DFT results

BaCdMnZn2As2O2 (space group I4mm), on the lattice of BaSrMnZn2As2O2
functional: PBEsol+DMFT
largest screened d-shell local moment in the paramagnetic phase: 4.651 μB
largest unscreened (instantaneous) d-shell local moment: 4.685 μB

ramsdellite-type TiO₂, (100) plane strained biaxially by +2%, remaining dimensions unchanged
functional: HSE06
calculated minimum direct band gap: 4.180 eV
energy difference ΔE with respect to the unstrained lattice: 8.168 meV per atom
mean in-plane normal stress in the tension-positive convention: 5.468 GPa
expt.: unstrained TiO2 (anatase, I41/amd): smallest direct gap = 3.98 eV (experiment quoted from earlier work)

TaC (space group P6₃/mmc, hexagonal)
functional: SCAN
formation energy per atom: -0.49 eV atom⁻¹
expt.: TaC (Fm-3m): formation enthalpy = -146.5 kJ/mol (298 K)

double perovskite Ba₂LuRuO₆
functional: WC
calculated bandgap: 0.00 eV

Zn₅HgTe₆ (space group P1, triclinic)
functional: PET-OMAD-S (machine-learned potential)
minimum optical phonon frequency ω_min at the Γ point (imaginary modes negative): 13.77 cm^-1

FeCo8 (space group I4/mmm), -1% uniaxial strain along [110]
functional: HSE06
calculated bandgap: 0.00 eV

CuPbF₆ (space group P3, trigonal)
functional: PBEsol
remark: doubtful
average volume per atom: 14.9 A^3/atom

VMnFeMg (space group F4̄3m, cubic)
functional: PBEsol
remark: doubtful
net magnetic moment μ: 0.49 Bohr magnetons per atom

ZnAg₇ (space group Fm3̄m, cubic)
functional: PBEsol
average volume per atom: 16.3 A^3/atom

Al₂Ti₂O₇ (space group C2/c, monoclinic), uniaxial strain ∥ [001]: +0.75%
functional: r2SCAN
remark: doubtful
hole effective mass (harmonic mean over directions): 2.604 m_e

LaYO3 (space group R-3), +0.75% biaxial strain in the (11-20) plane
functional: DD-PBE0
calculated minimum direct band gap: 6.664 eV

Mg₃Cd₂ZnS₆ (space group P3m1, trigonal)
functional: MGGAC
m_e*: 0.30 m_e

Cs₂Mg₂KTlTe₄ (space group Cm, monoclinic), shear strain of +3% between the [100] and [010] directions
functional: N12
m_e*: 0.39 m_e

Cs₄Ag₂PBi (space group Amm2, orthorhombic)
functional: LDA
m_e*: 0.37 m_e

Cu₂GeSSe₂ (space group Cmc2₁, orthorhombic), shear strain of +1.12% between the [100] and [010] directions
functional: PBEsol
remark: doubtful: the gap is so narrow that the bands may be crossed or inverted
calculated minimum direct band gap: 0.104 eV

Mg₅Zn (space group Amm2, orthorhombic), ε_biax = +3% in the (100) plane
functional: r2SCAN
a-axis lattice constant: 4.889 angstrom
cell parameter along the b axis: 3.265 angstrom
c lattice constant: 16.34 angstrom
mass density: 2.380 g cm⁻³
nearest-neighbor distance averaged over all atoms: 3.051 angstrom
shortest Mg nearest-neighbour distance: 3.026 angstrom

Fe₈Ag (space group I4/mmm, tetragonal), magnetic ordering: ferromagnetic
functional: PBEsol
density of states within about 0.2 eV of the Fermi energy: 1.035 states/eV per atom
spin polarisation near the Fermi level: -13.42 %
largest local magnetic moment (spin contribution): 2.423 μB

InB₃P₃As (space group Cm, monoclinic), (001) plane strained biaxially by +1%, remaining dimensions unchanged
functional: PBEsol
density of states within about 0.2 eV of the Fermi energy: 0.054 states/eV per atom
energy difference ΔE with respect to the unstrained lattice: 2.362 meV per atom
mean in-plane normal stress in the tension-positive convention: 2.586 GPa

MgSr (space group Pm3̄m, cubic)
functional: HSE12+SOC
average volume per atom: 37.5 A^3/atom

Ni₃Sn₄ (space group P3̄m1, trigonal)
functional: LDA
remark: doubtful: the average over energy may be far from the value at the Fermi level itself, and can even change the other way
density of states within about 0.2 eV of the Fermi energy: 0.498 states/eV per atom

Mg₄RhPd₂Ag (space group R3̄m, rhombohedral), in the unit cell of Mg₄RhNi₂Ag
functional: r2SCAN
density of states within about 0.2 eV of the Fermi energy: 0.403 states/eV per atom

MnCoTiSi₂ (space group I4̄m2, tetragonal)
functional: PBEsol
elastic modulus C44: 74.24 GPa
Voigt-Reuss-Hill Poisson ratio ν_VRH: 0.336
longitudinal wave speed c_L in a polycrystal: 6.923 km s⁻¹
shear sound speed (polycrystalline): 3.441 km s⁻¹
Debye temperature (elastic): 490.0 K

BaNiO₂ (space group Cmcm, orthorhombic), ε_biax = +1.6% in the (100) plane
functional: r2SCAN
remark: doubtful
hole effective mass (harmonic mean over directions): 1.417 m_e

ZrWGe (space group P4/nmm, tetragonal)
functional: MACE-MPA-0 (machine-learned potential)
remark: without LO-TO splitting
top zone-centre optical mode: 239 cm^-1